First-principles data

Q: What does LDA give for Ge2SSe (Pmn21, orthorhombic) ((010) biaxial strain, ε∥ = -1.5%, ε⊥ = 0)?
A: The mean electron mass is 0.26 electron masses.

Task: estimate the PW91 result for LaPt5 (P6/mmm, hexagonal) (+1.5% equibiaxial strain in (0001)) (remark: doubtful).
Answer: density of states within about 0.2 eV of the Fermi level 0.641 states/eV per atom

Q: What does Vashishta (force field) give for zincblende InP (F-43m, cubic) (uniaxially strained by -3% along [110])?
A: The lowest optical phonon at the zone centre (negative if imaginary) is 325.6 cm⁻¹.

Task: estimate the optB88-vdW result for Pb3Si7 (I-4m2, tetragonal).
Answer: density of states within about 0.2 eV of the Fermi level 0.330 states/eV per atom

Task: estimate the MACE-MPA-0 (machine-learned potential) result for TiRuO4 (P21/c, monoclinic) (+3% equibiaxial strain in (010)).
Answer: energy relative to the unstrained cell 20.98 meV/atom and mean in-plane stress, positive in tension 10.83 GPa

Task: estimate the PBEsol result for In2Ga2As3Sb (Cm, monoclinic) (-4.5% equibiaxial strain in (001)).
Answer: lattice constant a 13.36 Å, lattice constant b 4.031 Å, lattice constant c 7.639 Å, density 5.835 g/cm³, mean distance to the nearest neighbour 2.487 Å and shortest distance from In to its first shell of neighbours 2.583 Å

Task: estimate the r2SCAN result for Sr3PdCrO6 (C2/c).
Answer: largest spin moment on one atom 3.600 μB

Task: estimate the SCAN result for MgAl2SnO6 (R32, rhombohedral) (at 8 GPa).
Answer: volume 9.1 Å³ per atom

Task: estimate the PBE+U result for TiO2 (anatase).
Answer: volume 11.8 Å³ per atom
Experiment gives it a volume of 12.01 Å³/atom (diffraction).

Q: What does PBEsol give for Mg3VO4 (Pm-3m, cubic)?
A: The lattice constant a is 4.222 Å, the density is 4.145 g/cm³ and the mean distance to the nearest neighbour is 2.111 Å.

Task: estimate the MACE-MPA-0 (machine-learned potential) result for In8P3NAs4 (R3m, rhombohedral).
Answer: elastic constant C44 20.21 GPa, Poisson's ratio (Hill average) 0.326, Vickers hardness (empirical estimate) 3.563 GPa, longitudinal speed of sound in a polycrystal 4.195 km/s, transverse speed of sound in a polycrystal 2.130 km/s and elastic Debye temperature 238.6 K

Q: What does LDA give for NiAg3 (Pm-3m, cubic)?
A: The mean Fermi velocity is 4.509 10⁵ m/s.

Q: What does PBE+U give for Ca3NiTaO7 (I4mm, tetragonal)?
A: The energy of formation is -2.86 eV per atom.

Q: What does SevenNet-0 (machine-learned potential) give for LuYSn6 (P4/mmm, tetragonal)?
A: The energy of formation is -0.40 eV per atom.

Q: What does vdW-DF-C09 give for NiSnS3 (R3m, rhombohedral)?
A: The volume is 18.0 Å³ per atom.

Q: What does PBE give for Cs2TiCl6 (Fm-3m, cubic) (at 2 GPa)?
A: The volume is 28.5 Å³ per atom.
When Cs2TiCl6 (Fm-3m) at ambient pressure is measured, the volume is 29.64 Å³/atom (diffraction).

Task: estimate the PBE result for anatase HfO2 (I41/amd, tetragonal).
Answer: calculated band gap 4.44 eV
As measured, HfO2 (monoclinic, P21/c) has a band gap of 6.0 eV (approximate).

Q: What does LDA give for Pb2ScTaO6 (P4/mmm, tetragonal)?
A: The density is 9.397 g/cm³, the mean distance to the nearest neighbour is 2.123 Å, the lattice constant a is 4.009 Å, the lattice constant c is 8.094 Å and the mean distance from the Sc site to its 6 nearest neighbours is 2.035 Å.

Task: estimate the PET-MAD-S 1.6 (machine-learned potential) result for BAlNSb (Pmm2) (remark: without LO-TO splitting).
Answer: top optical phonon 844 cm⁻¹

Q: What does PBEsol give for Ba2F2ClI (P4mm, tetragonal) (uniaxially strained by -1% along [110])?
A: The energy relative to the unstrained cell is 0.403 meV/atom and the uniaxial stress, positive in tension is -0.468 GPa.

Q: What does PBEsol give for KTlAl2F8 (Cmmm) (-1% biaxial strain in the (001) plane)?
A: The energy relative to the unstrained cell is 1.593 meV/atom and the mean in-plane stress, positive in tension is -1.364 GPa.

Q: What does PBEsol give for FeSn2 (Fmmm, orthorhombic) (uniaxially strained by -1% along [001])?
A: The lattice constant a is 5.262 Å, the lattice constant b is 9.110 Å, the lattice constant c is 9.023 Å, the density is 9.008 g/cm³, the mean distance to the nearest neighbour is 2.702 Å and the shortest distance from Fe to its first shell of neighbours is 2.631 Å.

Q: What does PBEsol give for Cs2SiCl2F4 (I4/mmm, tetragonal) ((110) biaxial strain, ε∥ = +1%, ε⊥ = 0)?
A: The mean electron mass is 0.50 electron masses.

Task: estimate the r2SCAN result for LiCdAuSn (F-43m, cubic) (cell parameters taken from LiMgAuSn).
Answer: mean distance to the nearest neighbour 2.869 Å and mean distance from the Cd site to its 8 nearest neighbours 2.869 Å